First-principles data

Q: What does r2SCAN+D3(BJ) give for As4S5 (space group P21/m)?
A: The lattice parameter along the a axis is 7.168 angstrom, the lattice parameter b is 8.101 angstrom, the unit-cell edge length c is 7.977 angstrom, the calculated density is 3.362 g/cm3, the mean distance to the closest neighbouring atom is 2.252 angstrom and the β (conventional cell) is 101.2 °.
Experiment gives it a = 7.98, b = 8.1, c = 7.14 Å (X-ray diffraction, on the paper's own axes) and a density of 3.385 g/cm³ (uzonite).

Task: estimate the PET-OMAD-S (machine-learned potential) result for MgSnSe₂ (space group #166).
Answer: average volume per atom 23.5 A^3/atom

Task: estimate the PBEsol result for FrK₃Br₄ (space group #65).
Answer: static k value 6.3

Q: What does r²SCAN give for Li₂CdSnSe₂Te₂ (space group #5)?
A: The lowest optical phonon frequency at Γ (imaginary shown as negative) is 47.89 cm-1, the relative permittivity εr (electronic contribution, averaged over directions) is 6.348 and the polarization-averaged long-wavelength refractive index is 2.519.

Task: estimate the PBEsol result for Li₂ScBiTe₄ (space group #10).
Answer: average volume per atom 26.9 A^3/atom

Q: What does LDA give for ZrTiGeS6 (space group P3m1)?
A: The E_f is -1.16 eV atom⁻¹.

Q: What does r²SCAN give for LaCuSb (space group #109)?
A: The calculated density is 7.217 g/cm3, the mean distance to the closest neighbouring atom is 2.819 angstrom, the lattice parameter along the a axis is 4.412 angstrom, the unit-cell edge length c is 15.33 angstrom and the average distance from the Cu site to its 3 nearest neighbors is 2.551 angstrom.

Task: estimate the r²SCAN result for Al₄SbAs₃ (space group #4).
Answer: E_f -0.35 eV atom⁻¹